Computed values

| Formula | Symmetry | System | Functional | Remark | Bulk resistivity at room temperature [micro-ohm cm] | measured |
|---|---|---|---|---|---|---|
| L12 Ni3Ge | Pm-3m | - | DFT (r2SCAN) | doubtful | 38.4 | - |
| NiB | Cmcm, no. 63 | +1% biaxial strain in the (001) plane | DFT (PBEsol) | - | 10.4 | unstrained NiB (Cmcm): resistivity = 50 μΩ cm (295 K) |
| AlB2-type YB₂ | - | at 3 GPa | DFT (r2SCAN) | - | 14.0 | YB2 (P6/mmm) at ambient pressure: resistivity = 39 μΩ cm (300 K) |
| MgAuSn | P6₃mc, no. 186 | on the lattice of YAuSn | DFT (PBEsol) | - | 22.6 | - |
| NaCl-type YS | - | - | DFT (r2SCAN) | - | 25.8 | - |
| rock-salt ZrN | Fm-3m | - | DFT (PBEsol) | doubtful | 11.3 | resistivity = 21 μΩ cm (fcc) |
| WMoCGe | P3m1, no. 156 | - | DFT (r2SCAN) | - | 24.0 | - |
| NaAlSi | P4/nmm, no. 129 | -1% biaxial strain in the (001) plane | DFT (PBEsol) | doubtful | 107.3 | unstrained NaAlSi (anti-PbFCl type, tetragonal, P4/nmm): resistivity = 900 μΩ cm (single crystal, in the basal plane, 300 K, four-terminal resistivity) |
| Na2Zn | I4/mcm | on the lattice of Na2Au | DFT (PBEsol) | - | 11.5 | - |
| hcp Li | - | - | DFT (r2SCAN) | - | 9.1 | Li (Im-3m): resistivity = 8.55 μΩ cm (273 K, conductivity) |
| NiCu₃ | Pmmm, no. 47 | - | DFT (PBEsol) | - | 2.9 | Cu0.75Ni0.25 (alloy, Fm-3m): resistivity = 30.6 μΩ cm (polycrystal, 293 K, annealed, nominal composition) |
| LaIn3 | Pm-3m | - | DFT (r2SCAN) | - | 17.6 | resistivity = 15.7 μΩ cm (AuCu3 type, single crystal, 300 K, four-probe dc) |
| hexagonal close-packed Lu | - | - | DFT (PBEsol) | - | 38.6 | resistivity = 58.2 μΩ cm (hcp, 298 K) |
| Nb₂CP MAX phase | - | - | DFT (PBEsol) | - | 15.5 | - |
| HfNbC2 | P4/mmm | 1 + 1 superlattice | DFT (PBEsol) | - | 18.5 | - |
| blue gold (AuIn₂) | - | +2% uniaxial strain along [110], other dimensions held | DFT (PBEsol) | - | 8.2 | unstrained AuIn2 (Fm-3m): resistivity = 8 μΩ cm (295 K, quoted from Jan et al.) |
| AuCu3-type YIn3 | Pm-3m | - | DFT (r2SCAN) | - | 13.2 | resistivity = 8 μΩ cm (single crystal, 295 K, four-wire resistance) |
| C15 TaV2 | Fd-3m | - | DFT (r2SCAN) | doubtful | 115.0 | - |
| fluorite-type AuGa₂ | - | +3% biaxial strain in the (001) plane | DFT (PBEsol) | - | 9.9 | unstrained AuGa2 (Fm-3m): resistivity = 12.9 μΩ cm (293 K, quoted from Jan and Pearson) |
| hexagonal MgB₂ | - | +1.6% uniaxial strain along [0001], other dimensions held | DFT (PBEsol) | - | 6.4 | unstrained MgB2 (AlB2 type, P6/mmm): resistivity = 10 μΩ cm (300 K, clean sample) |
| ZrTaC₂ | P4/mmm, no. 123 | - | DFT (PBEsol) | - | 16.6 | - |
| Pt₂Si | I4/mmm, no. 139 | -3% biaxial strain in the (001) plane | DFT (PBEsol) | - | 3.9 | Pt2Si (I4/mmm): resistivity = 35.2 μΩ cm (film, 295 K, four-point probe) |
| PtCu | P6̄m2, no. 187 | - | DFT (PBEsol) | - | 4.2 | - |
| hexagonal TiB₂ | - | - | DFT (PBEsol) | doubtful | 6.4 | resistivity = 7 μΩ cm |
| YAl2Si2 | P-3m1 | - | DFT (PBEsol) | - | 14.4 | - |
| Au | Fm-3m | at 4 GPa | DFT (r2SCAN) | - | 2.4 | Au (Fm-3m) at ambient pressure: resistivity = 2.2 μΩ cm (bulk value) |
| TiAgCuAl | P4mm, no. 99 | - | DFT (r2SCAN) | - | 17.0 | - |
| D019 Ni3Zr | P63/mmc | - | DFT (PBEsol) | - | 20.9 | - |
| B2 YRh | Pm3̄m, no. 221 | - | DFT (r2SCAN) | - | 6.3 | - |
| PdAgSnSb | P3m1, no. 156 | - | DFT (PBEsol) | - | 14.2 | - |
| Ru₂GeSi | P4/mmm, no. 123 | - | DFT (PBEsol) | - | 4.9 | - |
| shandite-type Ni₃Sn₂S₂ | R3̄m, no. 166 | +1.2% uniaxial strain along [0001] | DFT (PBEsol) | - | 45.6 | unstrained Ni3Sn2S2 (R-3m): resistivity = 40 μΩ cm (polycrystal, 98% dense, 300 K, Linseis LSR3-800) |